Simulation summary

When NaAlGeSe4 (#82) is calculated with HSEsol, the calculated lowest direct band-gap energy E_dir is 3.024 eV.
When Hf2ZrTiO8 (#12) ((001)-plane biaxial strain: +1.5%) is calculated with DD-r2SCANH, the calculated lowest direct band-gap energy E_dir is 4.529 eV.
We ran revPBE0 on SrPb5Te6 (#12) (+3% (001) biaxial strain, out-of-plane dimension fixed) and found that its calculated lowest direct band-gap energy E_dir is 2.277 eV.
When S (P21/c) (-1% biaxial strain in the (010) plane) is calculated with revM06, the calculated lowest direct band-gap energy E_dir is 5.054 eV.
When NaLaCu2I6 (R-3) is calculated with r2SCAN meta-GGA, the calculated lowest direct band-gap energy E_dir is 2.409 eV.
We ran B3LYP on r-BN (#160) (under 1.5 GPa) and found that its calculated lowest direct band-gap energy E_dir is 6.483 eV. When BN (hexagonal (layered), P63/mmc) is measured, the smallest direct gap is 6.42 eV (film, 300 K, photocurrent excitation spectroscopy).
When ilmenite-type MgSiO3 is calculated with r2SCAN meta-GGA, the calculated lowest direct band-gap energy E_dir is 7.220 eV. Experimentally, MgSiO3 (enstatite, Pbca) has a band gap of 8.8 eV (300 K, normal-incidence specular reflectance).
When C7H3F2N (P21/m) (at 3 GPa) is calculated with DSH, the calculated lowest direct band-gap energy E_dir is 5.822 eV.
We ran optB86b-vdW on octafluoronaphthalene (C10F8) (under 0.5 GPa) and found that its calculated lowest direct band-gap energy E_dir is 2.984 eV.
We ran HSE06 hybrid DFT on Cs2Te5 (#12) and found that its calculated lowest direct band-gap energy E_dir is 1.405 eV.
When SiP (R-3m) is calculated with HSE06+D3(BJ), the calculated lowest direct band-gap energy E_dir is 2.741 eV. In experiments on SiP (Cmc21), the band gap is 1.71 eV.
When ZnS (P63mc) (+2.4% uniaxial strain along [11-20]) is calculated with vdW-DF2, the calculated lowest direct band-gap energy E_dir is 1.942 eV. In experiments on unstrained ZnS (zincblende, F-43m), the band gap is 3.66 eV (300 K, direct).
We ran SG4 on Al7P4Sb3 (#146) ((11-20)-plane biaxial strain: -3%) and found that its calculated lowest direct band-gap energy E_dir is 1.156 eV.
When BaYNaTe3 (#63) is calculated with HSE06 hybrid DFT, the calculated lowest direct band-gap energy E_dir is 1.787 eV.
We ran HISS on C6H4S4 (P21/c) (at 1.5 GPa) and found that its calculated lowest direct band-gap energy E_dir is 2.408 eV and its m_h* (harmonic average over directions) is 1.670 m₀.
We ran r2SCANh on fergusonite YNbO4 (C2/c) (+3.38% shear strain between [100] and [010]) and found that its calculated lowest direct band-gap energy E_dir is 5.235 eV. Experiment gives unstrained YNbO4 (monoclinic fergusonite, C2/c) a band gap of 4.56 eV (powder, 300 K, diffuse reflectance).
We ran HSE06 hybrid DFT on NaCaIrH6 (#129) and found that its calculated lowest direct band-gap energy E_dir is 4.798 eV.
When LaTaN2O (#69) ((100)-plane biaxial strain: +1.5%) is calculated with MS-B86bl, the calculated lowest direct band-gap energy E_dir is 0.895 eV. Experiment gives unstrained LaTaN2O (alloy, Imma) a band gap of 2.0 eV (optical measurement).
When ScHSSe (Cmc21) is calculated with HSE06+D3, the calculated lowest direct band-gap energy E_dir is 2.528 eV and the m_h* (harmonic average over directions) is 0.506 m₀.
We ran LAK on HgAs2 (#33) and found that its calculated lowest direct band-gap energy E_dir is 0.705 eV.
We ran HSE06 hybrid DFT on BeCu2GeTe4 (I-4) and found that its calculated lowest direct band-gap energy E_dir is 1.133 eV.
When C30H12O4 (#2) (under 4 GPa) is calculated with DSH, the calculated lowest direct band-gap energy E_dir is 2.227 eV. In experiments on C30H12O4 (P-1), the optical gap is 2.2 eV (film, UV-vis absorption onset).
When Rb2Si3Te5 (C2/m) is calculated with HSE06 hybrid DFT, the calculated lowest direct band-gap energy E_dir is 0.479 eV.
We ran GGA-PBEsol on Tl3SeO4F (#140) (lattice fixed to that of K3SeO4F) and found that its calculated lowest direct band-gap energy E_dir is 2.464 eV.